Benchmark for Eu2Mo4O15 (P-1)

Volume. Calculations give 15.37 Å³/atom with r2SCAN meta-GGA. In the lab it is 15.30 Å³/atom (296 K, diffraction).